Compound, Space group, Functional, Remark, Result, experimental value
TmLuO3, R32, HSE06, 4f levels left out, theoretical Eg^dir 5.94 eV, -
NiFe2O4, C2, r2SCAN+U, -, theoretical Eg^dir 1.99 eV, -
La3Ag3As4, R-3m, r2SCAN+rVV10, -, theoretical Eg^dir 0.50 eV, -
Cs2TlAsCl6, Fm-3m, HSE06, -, theoretical Eg^dir 2.05 eV, -
CuNiF6, P-1, r2SCAN+U, -, theoretical Eg^dir 0.77 eV, -
BaBe4O5, Fmm2, r2SCAN, -, theoretical Eg^dir 3.44 eV, -
alpha-PbO2-type TiO2, -, HSE06, -, theoretical Eg^dir 4.30 eV; ρ_calc 4.37 g/cm³; energy relative to competing phases 29 meV per atom, "density 4350 kg/m³, or 4.35 g/cm³ (α-PbO2 type, theoretical density from unit cell); TiO2 (anatase, I41/amd): smallest direct gap 3.98 eV (experiment quoted from earlier work)"
BaHPO4·H2O, P21, HSE06, -, theoretical Eg^dir 6.82 eV, -